Computed values

DFT-r2SCAN run on Zr4Nb4Ni in I4/mmm finished: density = 7.634 g/cm³, mean distance to the nearest neighbour = 2.839 Å, lattice constant a = 9.817 Å, lattice constant c = 3.589 Å, mean distance from Zr to its 12 nearest neighbours = 3.095 Å, mean distance from Nb to its 12 nearest neighbours = 3.012 Å
DFT-PBEsol run on Zr6CN4O in C2 finished: longitudinal speed of sound in a polycrystal = 7.809 km/s, transverse speed of sound in a polycrystal = 4.502 km/s, elastic Debye temperature = 650.4 K
DFT-HSE06 run on MgCd7SSe7 in P3m1, neutral S-on-Se antisite (site 6 of 7), 48-atom cell finished: mean outward shift of the defect site's first shell of neighbours = -0.088 Å, largest shift of a host atom = 0.098 Å
HSE06+D3(BJ) run on HfSSe₃Sn in P2/m finished: theoretical widest gap near the Fermi level = 0.218 eV, theoretical gap between filled and empty levels = 0.218 eV
DFT-PBEsol run on rutile (O₂Ti), (110) surface, t_film = 9.8 Å finished: ionization energy = 7.44 eV; vs measured: ionisation energy 8 eV ((110) face)
DFT-r2SCAN run on AlGeY in I4/mmm, La_Y, sublattice concentration 1/10 finished: lattice constant a = 4.138 Å, lattice constant c = 14.45 Å, mean distance from the doped site to its 9 nearest neighbours = 3.080 Å, change in volume per atom = 1.589 %
DFT-PBEsol run on Ge₂SiTa in P4̄m2 finished: theoretical band gap = 0.00 eV
HSEsol+SOC run on HfSn3S4Se4 in Cm, sheet, 2 layers finished: ionization energy = 6.70 eV
DFT-HSE06 run on MnVP2O8F2 in P-1, neutral O interstitial, 28-atom cell finished: theoretical widest gap near the Fermi level = 3.002 eV, theoretical gap between filled and empty levels = 3.002 eV, net spin moment of the cell = 8 μB, largest spin moment on one atom = 3.489 μB
DFT-PBEsol run on IrTi₄Zr in C2/m, (100) surface, t_film = 12.1 Å finished: theoretical band gap = 0.00 eV
DFT-HSE06 run on MgTe, (010) film, about 14 Å thick finished: theoretical band gap = 3.27 eV
DFT-PBEsol run on AgCsF₆Zr in P312, neutral Hᵢ, 27-atom supercell, elemental reference states finished: formation energy = 1.23 eV
PET-OMat-S (machine-learned potential) run on B11 TiAg in P4/nmm, Bi substituting for Ti, 1 in 16 finished: substitution energy = 0.71 eV
DFT-PBEsol run on ordered Ga₀.₄Al₀.₆P₀.₂As₀.₈ in Imm2, neutral Al_As (site 2 of 4), 30-atom supercell, elemental reference states finished: formation energy = 3.21 eV
vdW-DF3-opt1 run on La₅Pb₃Zn in P6₃/mcm finished: volume = 30.9 Å³ per atom
rSCAN run on VSn in I4/mmm, (001) surface, 7.4 Å film (remark: doubtful) finished: density of states within about 0.2 eV of the Fermi level = 0.812 states/eV per atom